{"compound": "cubic cobalt sulfide CoS2", "space_group": "Pa-3", "experiment": "density 4.732 g/cm³, a = 5.535 Å", "method": "PBEsol", "ρ_calc [g/cm³]": 5.199, "lattice parameter a [angstrom]": 5.397, "average nearest-neighbor distance at the 3-coordinate S site [angstrom]": 2.229}
{"compound": "SnSi11", "space_group": "Cm", "system": "-0.75% uniaxial strain along [001]", "method": "GFN1-xTB (tight binding)", "directionally averaged hole effective mass (harmonic mean) [m_e]": 0.252, "E_strain [meV atom⁻¹]": 0.476, "axial stress under uniaxial loading (tensile positive) [GPa]": -0.893}
{"compound": "monoclinic lead titanium tin oxide Pb3Ti2SnO9", "space_group": "Pm", "system": "(001)-plane biaxial strain: +2.25%", "method": "LDA+U", "directionally averaged hole effective mass (harmonic mean) [m_e]": 0.630}
{"compound": "tetragonal nickel silicide NiSi2", "space_group": "I4/mcm", "system": "(001)-plane biaxial strain: +2.4%", "experiment": "unstrained NiSi2 (cubic, Fm-3m): density 4.83 g/cm³ (298 K)", "method": "PBEsol", "lattice parameter a [angstrom]": 5.640, "lattice constant c [angstrom]": 4.782, "ρ_calc [g/cm³]": 5.016, "average nearest-neighbor distance [angstrom]": 2.428, "minimum distance from Ni to its nearest neighbors [angstrom]": 2.391, "first-shell Ni bond distance (max.) [angstrom]": 2.446}
{"compound": "tetragonal barium strontium hafnium oxide BaSrHf2O6", "space_group": "P4/mmm", "system": "(001)-plane biaxial strain: +2%", "method": "GW (G0W0@PBE)", "calculated band gap [eV]": 4.93}
{"compound": "trigonal barium calcium fluoride BaCa2F6", "space_group": "P-3m1", "system": "P3m1 ordered phase, 33% dissimilar pairs", "method": "HSE06@PBE", "calculated band gap [eV]": 8.86}
{"compound": "wurtzite ZnO", "system": "uniaxially strained by +1% along [11-20]", "experiment": "unstrained ZnO (P63mc): highest zone-centre phonon 551.7 cm⁻¹ (single crystal, 10 K, inelastic neutron scattering)", "method": "Tersoff (force field)", "remark": "without LO-TO splitting", "highest optical phonon frequency at Γ [cm-1]": 678}
{"compound": "GeSi11", "space_group": "R3", "method": "PET-OMat-S (machine-learned potential)", "average volume per atom [Å3/atom]": 20.6}
{"compound": "rhombohedral Zn-Al compound ZnAl7", "space_group": "R-3m", "method": "LDA", "DOS at the Fermi level [states/eV per atom]": 0.379}
{"compound": "rhombohedral titanium bismuth oxide TiBiO3", "space_group": "R-3", "method": "SevenNet-0+D3(BJ) (machine-learned potential)", "remark": "doubtful: it relaxed to a cell whose proportions differ from the given one's by over 8%", "C44 [GPa]": 6.11, "polycrystalline Poisson's ratio ν (Hill average)": 0.340}
{"compound": "monoclinic Si2CGe", "space_group": "Cm", "method": "PET-OMat-S (machine-learned potential)", "average volume per atom [Å3/atom]": 15.2}
{"compound": "K4AlTaCl12", "space_group": "R-3m", "method": "PBEsol", "remark": "doubtful", "electron band mass [m_e]": 1.58}
{"compound": "Fe2Pd7Cu19", "space_group": "P4mm", "method": "PBE", "average volume per atom [Å3/atom]": 12.9}
{"compound": "BiSbBr6", "system": "sheet", "method": "r2SCAN", "ionization potential (IP) [eV]": 6.94}
{"compound": "hexagonal SiO2", "space_group": "P6_222", "experiment": "SiO2 (low-temperature quartz, P3121): formation enthalpy -911.5 kJ/mol (298 K)", "method": "SevenNet-0 (machine-learned potential)", "enthalpy of formation [eV atom⁻¹]": -2.83}
{"compound": "hexagonal ordered W0.5Mo0.5Te2", "space_group": "P-6m2", "method": "r2SCAN+rVV10", "remark": "doubtful", "directionally averaged hole effective mass (harmonic mean) [m_e]": 1.280}
{"compound": "NaAgO2", "space_group": "C2/m", "system": "+3% shear strain between [010] and [100]", "method": "PBEsol", "average nearest-neighbor distance [angstrom]": 2.096, "minimum distance from Na to its nearest neighbors [angstrom]": 2.383, "first-shell Na bond distance (max.) [angstrom]": 2.437}
{"compound": "CsCl-type SiRu", "space_group": "Pm-3m", "system": "+0.8% biaxial strain in the (001) plane", "method": "PBEsol", "remark": "doubtful", "density of states N(E) averaged over approximately E_F ± 0.2 eV [states/eV per atom]": 0.119}
{"compound": "orthorhombic Ti-Ta-Al compound TiTa2Al9", "space_group": "Fmmm", "method": "EAM (force field)", "VRH shear modulus G [GPa]": 15.43, "Hill Young's modulus E_H [GPa]": 41.85}
{"compound": "rhombohedral NaLiTaVO6", "space_group": "R3", "system": "(11-20)-plane biaxial strain: -2.4%", "method": "PBE", "remark": "doubtful", "directionally averaged hole effective mass (harmonic mean) [m_e]": 3.709}
{"compound": "monoclinic ZrGeO4", "space_group": "P2_1/c", "experiment": "ZrGeO4 (I41/a): bulk modulus 238 GPa", "method": "MACE-MPA-0 (machine-learned potential)", "bulk modulus B_0 [GPa]": 184}
{"compound": "HfGeSi2O8", "space_group": "P3m1", "method": "LDA", "calculated band gap [eV]": 4.29}
{"compound": "SnGe3Te4", "space_group": "C2/m", "system": "-3.6% uniaxial strain along [100]", "method": "LDA", "average volume per atom [Å3/atom]": 26.3}
{"compound": "trigonal lead iron tungsten oxide Pb3Fe2WO9", "space_group": "P-3m1", "method": "PBE+U", "enthalpy of formation [eV atom⁻¹]": -1.76}